DFT results

Fe2O3 (space group C2) / r2SCAN+U / ρ: 4.82 g/cm^3 [measured: Fe2O3 (hematite, R-3c): density 5.27 g/cm³ (298 K)]
L12-ordered Fe3Pt, spin-restricted / PBE / ρ: 12.93 g/cm^3 / cohesive energy per atom: 4.95 eV/atom / electronic density of states at the Fermi level N(EF): 1.64 per eV per atom
ScZrNi (space group P4/mbm) / PBE / ρ: 5.74 g/cm^3 / energy relative to the most stable decomposition products: 57 meV/atom / cohesive energy per atom: 5.32 eV/atom / electronic density of states at the Fermi level N(EF): 1.34 per eV per atom
CaNi (space group Pm-3m) / r2SCAN / ρ: 4.14 g/cm^3 / cohesive energy per atom: 3.25 eV/atom / electronic density of states at the Fermi level N(EF): 0.37 per eV per atom
Ta3N5 (space group Cmcm) / r2SCANh / calculated lowest direct bandgap: 2.46 eV / calculated band gap including spin-orbit coupling: 2.24 eV / ρ: 10.00 g/cm^3 / energy relative to the most stable decomposition products: -122 meV/atom [measured: density 9.85 g/cm³]
monoclinic GeAs, gap: HSE06, wavelength: 589, thickness: 500 / r2SCAN with independent particles and HSE06's gap, where absorption reaches 1 per μm / photon energy at α = 1 × 10⁴ cm⁻¹: 0.98 eV
SbB2O4F (space group Pmn21) / r2SCANh / ΔHf: -2.29 eV/atom
CeOs2 (space group Fd-3m), (311) surface / r2SCAN / surface energy: 2.11 J m⁻²
Mn2VO4 (space group Imma) / r2SCAN / mean atomic volume: 11.0 Å3/atom
CoCrO3 (space group Pnma) / r2SCAN+U / ΔHf: -1.69 eV/atom
Cs2NiSb2 (space group P3_121) / r2SCAN / ΔHf: -0.30 eV/atom
matlockite-type BaIF (space group P4/nmm) / HSE06+D3 / mean atomic volume: 27.6 Å3/atom [measured: volume 28.74 Å³/atom (diffraction)]